CHGNet 0.3.0 (machine-learned potential) run on YBaCuMnO5 in P4mm (remark: without LO-TO splitting) finished: highest zone-center phonon frequency = 453 cm⁻¹
rev-vdW-DF2 run on zinc-blende SiGe in F-43m (remark: without LO-TO splitting) finished: highest zone-center phonon frequency = 400 cm⁻¹ [experiment: Si0.5Ge0.5 (diamond-type random alloy, Fd-3m): highest zone-centre phonon = 490 cm⁻¹ (film, 300 K, Raman scattering)]
SevenNet-l3i5 (machine-learned potential) run on Ru5Rh3 in Im-3m (remark: without LO-TO splitting) finished: highest zone-center phonon frequency = 211 cm⁻¹
PBE run on L12 MgAg3 in Pm-3m (remark: without LO-TO splitting) finished: highest zone-center phonon frequency = 207 cm⁻¹